DFT results

GGA-PBEsol run on monoclinic Pt2Ni6GeSi7 [Pm, #6], ε_biax = -3% in the (001) plane finished: density of states within about 0.4 eV of the Fermi level = 0.342 states/eV per atom
GW (G₀W₀@PBE) run on wurtzite GaP [P63mc], -0.5% uniaxial strain along [11-20] finished: calculated smallest direct gap = 2.170 eV [expt.: GaP (P63mc): band gap = 2.19 eV (nanostructure, film, 10 K, photoluminescence excitation)]
PET-MAD-S 1.6 (machine-learned potential) run on Ge3Si [C2/m], -3% biaxial strain in the (001) plane, other dimensions held finished: energy relative to the unstrained cell = 22.43 meV/atom, mean in-plane stress, positive in tension = -5.865 GPa
HSE06@PBE run on orthorhombic BePbF4 [Pnma, #62], at 1 GPa finished: calculated smallest direct gap = 6.601 eV
DFT-LDA run on tetragonal KYInTaO6 [P4mm, #99], constrained to the KYBiTaO6 lattice finished: hole mass (harmonic mean over directions) = 1.701 m_e
GGA-PBE run on orthorhombic GaAlNAs [Pmc2_1, #26] finished: density of states within about 0.4 eV of the Fermi level = 0.070 states/eV per atom
GGA-PBEsol run on orthorhombic Au3Bi [Pmmn, #59] finished: formation energy = 0.0 eV per atom
GGA-PBE run on HfZrW3Ti3Si8 [Pmm2] finished: lattice constant a = 3.136 Å, lattice constant b = 8.075 Å, lattice constant c = 9.933 Å, density = 7.852 g/cm³, mean distance to the nearest neighbour = 2.624 Å, shortest distance from Zr to its first shell of neighbours = 2.743 Å
r²SCAN+rVV10 run on cubic KLaHfTiO6 [F-43m, #216] (remark: doubtful) finished: hole mass (harmonic mean over directions) = 1.305 m_e
GW (G₀W₀@PBE) run on trigonal Zn3S2Se [P3m1, #156], at 6 GPa finished: calculated smallest direct gap = 2.732 eV
r2SCAN meta-GGA run on monoclinic Sn3Ge4Si3 [Cm, #8] finished: formation energy = 0.1 eV per atom
GGA-PBEsol run on tetragonal Cr5B2Si [I4/mcm, #140], constrained to the V5B2Si lattice finished: density of states within about 0.4 eV of the Fermi level = 1.136 states/eV per atom
GGA-PBE run on orthorhombic W3GeV5 [Fmm2, #42] finished: density = 11.21 g/cm³, mean distance to the nearest neighbour = 2.631 Å, lattice constant a = 4.370 Å, lattice constant b = 13.13 Å, lattice constant c = 9.073 Å, mean distance from the V site to its 10 nearest neighbours = 2.729 Å
PET-MAD-S 1.6 (machine-learned potential) run on hexagonal PdIrGe [P6_3/mmc, #194], at 8 GPa finished: volume = 14 Å³ per atom
PBE+D3(BJ) run on trigonal Mg6S5Se [P3m1, #156] finished: volume = 23 Å³ per atom
GFN1-xTB (tight binding) run on orthorhombic Ga4AlAs4Sb [Imm2, #44], -3.6% uniaxial deformation along [001] finished: volume = 24 Å³ per atom
GGA-PBEsol run on dhcp gold, +0.75% uniaxial deformation along [0001] finished: mean Fermi velocity = 12.94 10⁵ m/s, energy relative to the unstrained cell = 0.102 meV/atom, uniaxial stress, positive in tension = 0.716 GPa
PBEsol+U run on layered perovskite dipotassium manganese tetrafluoride, -1.5% uniaxial deformation along [110] finished: net magnetic moment = 0.0 μB per atom
rVV10 run on monoclinic TiFeTe4 [P2/m, #10], ε_biax = -3% in the (100) plane finished: volume = 26 Å³ per atom
GGA-PBE run on Ba2Mn3Ir [Ama2] finished: net magnetic moment = 0.0 μB per atom
GGA-PBEsol run on orthorhombic MnFeCoNi5 [Pmm2, #25] finished: net magnetic moment = 1.3 μB per atom
GGA-PBEsol run on orthorhombic ScVSi2 [Pmma, #51], at 7.5 GPa finished: density of states within about 0.2 eV of the Fermi level = 0.887 states/eV per atom
GGA-PBEsol run on BaPd2P2 [P4/mmm] finished: density of states within about 0.2 eV of the Fermi level = 0.320 states/eV per atom
r2SCAN meta-GGA run on SnSiSSe3, two-dimensional (2D) nanosheet, under an in-plane biaxial strain of +2.4% finished: energy relative to the unstrained cell = 13.51 meV/atom, mean in-plane stress, positive in tension = 2.285 N/m
GGA-PBEsol run on anatase hafnium(IV) oxide [I4_1/amd, #141] (remark: without LO-TO splitting) finished: highest zone-center phonon frequency = 659 cm⁻¹ [expt.: HfO2 (P21/c): highest zone-centre phonon = 773 cm⁻¹ (Raman scattering)]
GGA-PBE run on Zr2Si [I4/mcm], on the lattice of Ta2Si finished: density of states within about 0.2 eV of the Fermi level = 0.424 states/eV per atom
PET-MAD-S 1.6 (machine-learned potential) run on orthorhombic HfZrTa2Si4 [Pmmm, #47] finished: volume = 17 Å³ per atom
vdW-DF-C09 run on cubic perovskite lead metastannate finished: mean electron effective mass = 0.20 electron masses
r2SCAN meta-GGA run on Cr3Ir [Pm-3n], +1.6% uniaxial strain along [110] finished: density = 11.79 g/cm³, mean distance to the nearest neighbour = 2.361 Å, shortest distance from Cr to its first shell of neighbours = 2.291 Å, longest distance from Cr to its first shell of neighbours = 2.864 Å, mean transverse strain = -0.556 %
GGA-PBE run on Ru3NiCuAl3 [Amm2] finished: longest distance from Ru to its first shell of neighbours = 3.032 Å
GGA-PBEsol run on orthorhombic V3B4 [Immm, #71], ε_biax = -1.6% in the (001) plane finished: volume = 8 Å³ per atom [expt.: unstrained V3B4 (Immm): volume = 8.52 Å³/atom (diffraction)]
r2SCAN meta-GGA run on trigonal K2LiFeF6 [P-3m1, #164] finished: largest spin moment on one atom = 4.233 μB